DFT results

* Os17Zr54 [Immm]: r2SCAN formation enthalpy -0.3 eV/atom
* bilayer Ruddlesden-Popper Mo2Sr3O7: PBEsol formation enthalpy -2.6 eV/atom
* TiAu2 [I4/mmm], no spin: r2SCAN formation enthalpy -0.5 eV/atom
* Ca2PF [P3m1]: r2SCAN formation enthalpy -2.3 eV/atom
* W2CuLuO8 [P2/c]: r2SCAN formation enthalpy -2.5 eV/atom
* Pb4SCl6 [Cm]: r²SCAN+rVV10 formation enthalpy -1.3 eV/atom
* MgZrIn [Amm2]: r2SCAN formation enthalpy -0.3 eV/atom
* Sn23Rh36Sc [R3]: r2SCAN formation enthalpy -0.4 eV/atom
* Co8Fe [I4/mmm]: r2SCAN formation enthalpy 0.0 eV/atom
* Mn6N [C2/m]: r2SCAN formation enthalpy -0.2 eV/atom
* BiScO4 [P-421m]: r2SCAN formation enthalpy -2.1 eV/atom
* RuCr7Nd8O24 [P-1]: r²SCAN+U formation enthalpy -3.1 eV/atom
* Bi2Tl2La5 [Cmce]: r2SCAN formation enthalpy -0.9 eV/atom
* AlSiTe [R-3m]: HSE06 formation enthalpy -0.3 eV/atom
* RuRaO3 [Pm-3m]: r2SCAN formation enthalpy -1.9 eV/atom
* ordered GaSb0.25As0.75 [P-43m]: r²SCAN+rVV10 formation enthalpy -0.4 eV/atom
* CuCa26F54 [Immm]: r2SCAN formation enthalpy -4.2 eV/atom
* Pt2S3 [R-3m]: r²SCAN+D4 formation enthalpy -0.4 eV/atom
* SnS2 [P2_1/c]: rev-vdW-DF2 formation enthalpy -0.3 eV/atom [expt.: SnS2 (P-3m1): formation enthalpy = -150 kJ/mol (298 K, thermochemical tables)]
* As2SO6 [P2_12_12]: r²SCAN+rVV10 formation enthalpy -1.3 eV/atom [expt.: As2SO6 (phase not stated): formation enthalpy = -1194.3 kJ/mol (298.15 K)]
* AgGaTeSe [Cc]: r²SCAN+rVV10 formation enthalpy -0.4 eV/atom
* Y6As5Te [C2/m]: r²SCAN+rVV10 formation enthalpy -1.8 eV/atom
* D019 SnFe3 [P6_3/mmc]: r2SCAN formation enthalpy 0.1 eV/atom
* YAG (Al5Y3O12): HSE06 formation enthalpy -3.4 eV/atom [expt.: formation enthalpy = -3.719 eV/atom (298 K, calorimetry)]
* Dy3Co2In2 [Cmmm]: r2SCAN formation enthalpy -0.4 eV/atom
* NbTi15Cu8O40 [P1]: HSE06 formation enthalpy -2.5 eV/atom
* AgCdInS3 [C2221]: r²SCAN+rVV10 formation enthalpy -0.6 eV/atom
* Zn16Ga7BO16N8 [Pm]: B3LYP formation enthalpy -1.3 eV/atom
* Co5BiCa24O36 [P-3]: r²SCAN+U formation enthalpy -2.7 eV/atom
* perovskite GaTbO3, without spin polarization: r²SCAN+rVV10 formation enthalpy -3.1 eV/atom
* Sb2Se3 [R-3m]: HSE06+D3 formation enthalpy -0.3 eV/atom [expt.: Sb2Se3 (Pnma): formation enthalpy = -128.7 kJ/mol (298.15 K, weighted average of two determinations, calorimetry)]
* TbBr [R-3m]: r²SCAN+rVV10 formation enthalpy -1.5 eV/atom